DFT results

We ran SG4 on the Sc2NiIn2Sn4(110) surface in Cmmm, no. 65 (12.4 Å thick film) and found that its theoretical energy band gap is 0.0 eV.
When the CaYCu2Ge2(11-20) surface in P-3m1, no. 164 (6.3 Å thick film) is calculated with HSE06 hybrid DFT, the theoretical energy band gap is 0.0 eV.
We ran HSE03 on the SrLa2Ag(110) surface in P4mm, no. 99 (5.3 Å thick film) and found that its theoretical energy band gap is 0.0 eV.
When InGaTe in P3m1 is calculated with HSE12, the theoretical energy band gap is 0.0 eV.
When the SrLaAuGe(110) surface in F-43m, no. 216 (7.9 Å thick film) is calculated with BEEF-vdW, the theoretical energy band gap is 0.0 eV.
We ran HISS on the (11-20) surface of PbSnO3 in R-3c (8.7 Å film) and found that its theoretical energy band gap is 3.2 eV. Experimentally, bulk PbSnO3 (Fd-3m) has a band gap of 2.8 eV (powder, UV-vis diffuse reflectance).
We ran AM05 on the MgTl2SiSe4(100) surface in I-42m, no. 121 (4.0 Å thick film) and found that its theoretical energy band gap is 1.0 eV.
We ran LAK on a sheet of chromium disulfide in R3m, no. 160 (3-layer) and found that its theoretical energy band gap is 0.6 eV.